First-principles data

With r2SCAN meta-GGA, we obtain for a neutral Sn vacancy defect (site 1 of 2) in GeSi<sub>3</sub>C<sub>3</sub>Sn in P3m1 (48-atom cell) a mean outward NN displacement Δr around the defect of 0.128 angstrom and a maximum host-atom displacement of 0.531 angstrom. With HSE06 hybrid DFT, we obtain for Ag substituting for Zn in SrZn2P2 in I4/mmm (1 in 10) a calculated largest energy gap near the Fermi level of 0.533 eV and a calculated E<sub>LUMO</sub> − E<sub>HOMO</sub> of 0.000 eV. Experiment gives undoped SrZn2P2 (P-3m1) a band gap of 1.7 eV (powder, diffuse reflectance).